How well do first-principles methods describe CeNi (Cmcm)?

Formation energy: calculated: optB86b-vdW -0.291 eV/atom; PBEsol -0.236 eV/atom; OFR2 -0.26 eV/atom; r2SCAN -0.264 eV/atom; r2SCAN+rVV10 -0.232 eV/atom; HSE06 -0.302 eV/atom | experiment: -60.6 kJ/mol, or -0.314 eV/atom (formation enthalpy, CrB type)
Band gap: calculated: r2SCAN 0.00 eV; HSEsol+SOC 0.00 eV; PBEsol+SOC 0.00 eV; optB86b-vdW 0.00 eV; HSE06 0.00 eV; MGGAC 0.00 eV; PBEsol 0.00 eV; WC 0.00 eV; HISS 0.00 eV; OFR2 0.00 eV; r2SCAN+rVV10 0.00 eV | experiment: 0 eV (a metal, no gap)
Bulk modulus: calculated: r2SCAN 55 GPa; PBEsol 66.21 GPa | experiment: 25 GPa (295 K, powder X-ray diffraction under pressure); 22 GPa (powder, 298 K, X-ray diffraction in a diamond anvil cell)